Q: What does r²SCAN+rVV10 give for SbTeI (C2/m)?
A: The magnetic moment is 0.0 μB per atom.

Task: estimate the r²SCAN+U result for MnSn₂O₆ (Pbcn).
Answer: maximum local moment m_max 2.60 Bohr magnetons, μ0M 0.00 T and energy change from FM to the most stable non-FM ordering -2 meV per magnetic atom

Task: estimate the DD-r²SCANH with spin-orbit coupling result for Ba₃MoO₆ (Fm-3m).
Answer: calculated band gap Eg 4.2 eV

Q: What does r²SCAN give for the (11-2) facet of Ca₂Si₂Sb₃P (C2) (remark: may be polar)?
A: The E_surf is 0.6 J m-2.

Task: estimate the Boltzmann equation in r²SCAN+U, with I's mass set to 35.5 result for SrMnO₂I (Cmcm) (temperature: 300, mass of: I, mass: 35.5) (remark: without scattering by spins).
Answer: average lattice thermal conductivity at 300 K (BTE, r2SCAN+U) with the atomic mass of one element changed 5.23 W m⁻¹ K⁻¹, largest eigenvalue of the κl tensor at 300 K (Peierls–Boltzmann equation, r2SCAN+U, mass of one species rescaled) 9.30 W m⁻¹ K⁻¹, κ_lat along the lowest-conductivity axis (T = 300 K, BTE, r²SCAN+U, mass of one atomic species changed) 1.49 W m⁻¹ K⁻¹, κL,max/κL,min at 300 K with the mass of one element modified (r²SCAN+U, BTE) 6.26, directionally averaged lattice thermal conductivity of the isotopically pure crystal at 300 K from the Boltzmann transport equation using r²SCAN+U, with an altered atomic mass for one element 5.24 W m⁻¹ K⁻¹ and κ_lat(300 K) along the a axis from the BTE with r2SCAN+U force constants and mass substitution on one element 4.91 W m⁻¹ K⁻¹

When ScAs (Fm-3m) is measured, the formation enthalpy is -272.7 kJ/mol (NaCl type, 298 K).
Q: What does r²SCAN give for NaCl-type scandium arsenide?
A: The E_f is -1.6 eV/atom.

Q: What does r²SCAN+U give for KMn(CO₃)₂ (P-1)?
A: The magnetic moment is 0.0 μB per atom.

Q: What does r²SCAN give for Na₄Mn₅O₁₂ (C2/c)?
A: The E_f is -2.0 eV/atom.

Q: What does r²SCAN give for the (101) facet of Sr₂NbO₄ (I4/mmm)?
A: The E_surf is 0.9 J m-2.

Task: estimate the r²SCAN result for La5CS4 (C2/m).
Answer: average volume per atom 25 Å3/atom

Task: estimate the Boltzmann equation in the hybrid HSE06 result for BaZrTe₃ (Pnma).
Answer: relative coherence contribution to the lattice thermal conductivity at 300 K (BTE, HSE06) 13.65 % and phonon ⟨Γ/ω⟩ at 300 K (HSE06, BTE) 2.87 %

Task: estimate the r²SCAN result for La₃CoZn (C2/m).
Answer: r2SCAN resistivity of a square wire of width 8 nm at 300 K, including any spin-orbit correction 185.2 micro-ohm cm, Drude relaxation time at 300 K (r2SCAN, with any spin-orbit correction) 6.0 fs, phonon contribution to the resistivity at 77 K from Ziman's formula with the r2SCAN functional and any spin-orbit coupling (SOC) correction 39.58 micro-ohm cm, ħω_p (r2SCAN, incl. any SOC correction) 2.14 eV, phonon-limited TCR at 300 K (r2SCAN, including any SOC correction) 0.340 % per K and ρ_max/ρ_min over directions (r2SCAN, SOC-corrected where applicable) 1.62

Q: What does G₀W₀@r²SCAN give for PdCd₂In (P6₃/mmc)?
A: The G0W0 electron lifetime at 2 eV is 15.2 fs, the G0W0 electron inelastic mean free path at 2 eV is 14.7 nm, the G0W0 electron inelastic mean free path at 5 eV is 3.18 nm, the inelastic lifetime τ of 2 eV holes in the G0W0 approximation is 12.9 fs and the hole λ_inel (2 eV, G₀W₀) is 8.3 nm.

Q: What does r²SCAN give for Sc₂Ni₃ (I4/mmm)?
A: The E_f is -0.3 eV/atom.

Q: What does r²SCAN+rVV10, with independent particles give for Sc₃Te₄ (R3m)?
A: The extinction coefficient κ of the film at a wavelength of 365 nm is 1.64 and the film RI at 365 nm is 2.50.

Task: estimate the r²SCAN result for Ce₅Nb₂O₁₂ (C2/m).
Answer: D_calc 6.36 g/cm^3, energy relative to competing phases -2 meV atom⁻¹ and cohesive energy of the solid 7.02 eV/atom

Q: What does r²SCAN give for ZrW₇ (Im-3m)?
A: The average volume per atom is 16 Å3/atom.

Task: estimate the r²SCAN result for Pd₂Ag₂Zn (I4/mmm).
Answer: compression modulus 134 GPa

Task: estimate the r²SCAN result for the (110) facet of CaPd₈ (I4/mmm).
Answer: E_surf 1.4 J m-2

Q: What does vdW-DF-cx give for Li₃ZnF₆ (R3)?
A: The E_f is -2.5 eV/atom.

Measurements on BaAl2O(BO3)2 (R32) find an optical gap of 6.19 eV.
Q: What does HSE06 give for BaAl₂O(BO₃)₂ (R32)?
A: The calculated band gap Eg is 6.4 eV.

Q: What does r²SCAN give for La₃Al₅O₁₂ garnet?
A: The average volume per atom is 12 Å3/atom.

Q: What does r²SCAN+rVV10 give for Sc₁₁Nb₃O₂₄ (P1)?
A: The E_f is -3.7 eV/atom.

Task: estimate the HSE06 result for NaGd₂Se₃ (Immm).
Answer: calculated band gap Eg 0.0 eV

Q: What does r²SCAN give for Ti₂NiSi₂ (C2/m)?
A: The D_calc is 5.06 g/cm^3, the energy relative to competing phases is 32 meV atom⁻¹, the cohesive energy of the solid is 5.48 eV/atom and the DOS(EF) is 0.67 per eV per atom.

In experiments on TiN (rock-salt (B1), Fm-3m), the band gap is 0 eV (a metal, no gap).
Task: estimate the r²SCAN+DMFT at 600 K with no U on the anions result for rock-salt titanium nitride (double counting: following, bands: r2scan, kelvin: 600, wavelength: 5000).
Answer: Eg from paramagnetic DMFT optics 0.0 eV, R(5000 nm) from DMFT 97 %, α(5000 nm) from DMFT 72.2 per μm, ratio of DMFT to DFT optical spectral weight up to 0.5 eV 89 %, α_sol (flat surface, DMFT) 25.1 % and light transmittance τv (metal film, thickness 10 nm, DMFT) 71 %

Q: What does r²SCAN give for Mg₄In₅Al (P4/m)?
A: The calculated band gap Eg is 0.0 eV.

Q: What does r²SCAN+rVV10 give for the (001) surface of Ruddlesden–Popper Sr3Ti2O7 (I4/mmm)?
A: The E_surf is 0.9 J m-2.

Q: What does r²SCAN give for the (40-1) facet of Ga₂Ti₇O₆ (C2/m)?
A: The vacuum work function is 4.2 eV.

Q: What does G₀W₀@r²SCAN give for Sc₂Zn₃ (I4/mmm) (start: r²SCAN)?
A: The G0W0 electron lifetime at 2 eV is 2.83 fs, the G0W0 electron inelastic mean free path at 2 eV is 0.8 nm, the inelastic lifetime τ of 2 eV holes in the G0W0 approximation is 5.1 fs, the hole λ_inel (2 eV, G₀W₀) is 2.8 nm and the G0W0 electron inelastic mean free path at 5 eV is 0.4 nm.

Q: What does r²SCAN, with independent particles give for perovskite gadolinium chromite (gap: own, wavelength: 193, period: 100, width: 30, height: 150)?
A: The film RI at 193 nm is 2.21 and the extinction coefficient κ of the film at a wavelength of 193 nm is 1.01.

Q: What does r²SCAN give for Ba2PdGa7 (P-4m2)?
A: The E_f is -0.5 eV/atom.